tetragonal Pd-Pt-Zn compound PdPtZn2 [#139], pH: 0 / a Pourbaix diagram (r2SCAN, with tabulated energies of ions and oxides) / driving force to decompose in water at pH 0 and 0.6 V 0.93 eV per atom / share of its atoms other than O and H that dissolve or leave as gas at pH 0 and 0.6 V 50 % / volume of the solids with oxygen that it turns into at pH 0 and 0.6 V, over its own 0.0